Compound, Symmetry, System, Functional, Remark, Result, expt.
NaHg2GaS4 (sodium mercury gallium sulfide), No. 121, -, HSE06, -, computed VBM–CBM gap 1.75 eV, -
V2KS2O, No. 123, -, PBEsol, -, density of states N(E) averaged over approximately EF ± 0.4 eV 0.341 states/eV per atom; modulus of rigidity (Hill average) 36.89 GPa; VRH-averaged elastic modulus E 93.15 GPa; largest normal-mode wavenumber at the simulation cell's Brillouin-zone center 624.6 cm^-1; largest single-site spin moment (m_max) 1.312 Bohr magnetons; VRH Poisson's ratio 0.263, -
Mg-Ta-Ru-Cu compound MgTaRuCu, No. 93, -, r2SCAN, -, density of states N(E) averaged over approximately EF ± 0.4 eV 0.563 states/eV per atom; energy relative to the F-43m ordering -40.43 meV atom⁻¹, -
Pd2AuTe6 (palladium gold telluride), No. 163, -, HSE06, -, density of states N(E) averaged over approximately EF ± 0.4 eV 0.444 states/eV per atom, -
Ti3VTe6 (titanium vanadium telluride), No. 148, -, v2-sregTM, -, density of states N(E) averaged over approximately EF ± 0.2 eV 0.582 states/eV per atom; near-EF spin polarization 24.61 %; largest single-site spin moment (m_max) 2.173 Bohr magnetons, -
Y3PdZn2, P4/mmm, -, PET-OMat-S (machine-learned potential), -, ΔEf -0.56 eV atom⁻¹, -
SnS (tin sulfide), No. 186, pressurized to 1.5 GPa, HSE06, -, computed VBM–CBM gap 0.90 eV, "SnS (orthorhombic, Pnma) at ambient pressure: band gap 1.08 eV"
Co-Fe-Al-In compound Co6Fe3Al2In, No. 71, -1.5% [100] uniaxial strain, PBEsol+DMFT, -, max. long-lived d moment (PM state) 2.549 Bohr magnetons; largest instantaneous d-shell moment m_inst 2.760 Bohr magnetons, -
D022 Al3Ta, -, -, PBEsol, -, min. optical phonon freq. at Γ (imag. as negative) 162.8 cm^-1, -
Ca-Mg-Ir compound CaMg2Ir, No. 63, (001)-plane biaxial strain: +0.5%, PBEsol, -, density of states N(E) averaged over approximately EF ± 0.2 eV 0.404 states/eV per atom; strain energy 0.292 meV atom⁻¹; mean in-plane stress σ∥ (positive = tensile) 0.464 GPa, -
Ta-Pd compound Ta7Pd6, No. 166, with the lattice vectors of Ta7Ni6, PBEsol, -, density of states N(E) averaged over approximately EF ± 0.4 eV 0.738 states/eV per atom; modulus of rigidity (Hill average) 155.4 GPa; VRH-averaged elastic modulus E 415.4 GPa; C11 706.3 GPa; C12 304.5 GPa; C13 288.9 GPa, -
Sn5Si10C, P3m1, -, vdW-DF2, doubtful: it includes the strain energy of another functional's geometry, ΔEf 0.35 eV atom⁻¹, -
Fe-Co-Ni compound Fe5Co4Ni, No. 123, -, PBEsol, -, magnetization M 2.12 Bohr magnetons per atom, "Fe5Co4Ni (alloy, Im-3m): saturation moment per atom 2.126 μB (300 K, VSM saturation at room temperature)"
Zr4CrN5 (zirconium chromium nitride), No. 166, -, PET-OMat-S (machine-learned potential), -, ΔEf -1.53 eV atom⁻¹, -
Ac2SiI2, No. 164, -, rMS-RPBEl, -, harmonic mean of the directional hole effective masses 0.514 mₑ, -
Hf3Cr2C4N, R3m, -, rMS-RPBEl, doubtful: the result may owe much to the strain of another method's geometry, density of states N(E) averaged over approximately EF ± 0.2 eV 0.415 states/eV per atom; near-EF spin polarization 49.88 %; largest single-site spin moment (m_max) 2.253 Bohr magnetons, -